DFT results

| formula | space group | functional | result | expt. |
|---|---|---|---|---|
| CsGaTe$_{2}$ | C2/c, monoclinic | vdW-DF-cx | atomic volume 38.7 Å³/atom | volume 38.40 Å³/atom (diffraction) |
| MgAl$_{2}$GeAs$_{4}$ | I$\bar{4}$, tetragonal | r²SCAN | bulk modulus B 67 GPa | - |
| Cs$_{5}$Ta$_{2}$Nb$_{3}$O$_{10}$F$_{10}$ (0 1 0) surface | Cm, monoclinic | r²SCAN | VBM depth below vacuum 5.10 eV | - |
| AgBiO$_{2}$ | Pca2$_{1}$, orthorhombic | optB86b-vdW | net magnetization 0.00 μB/atom | - |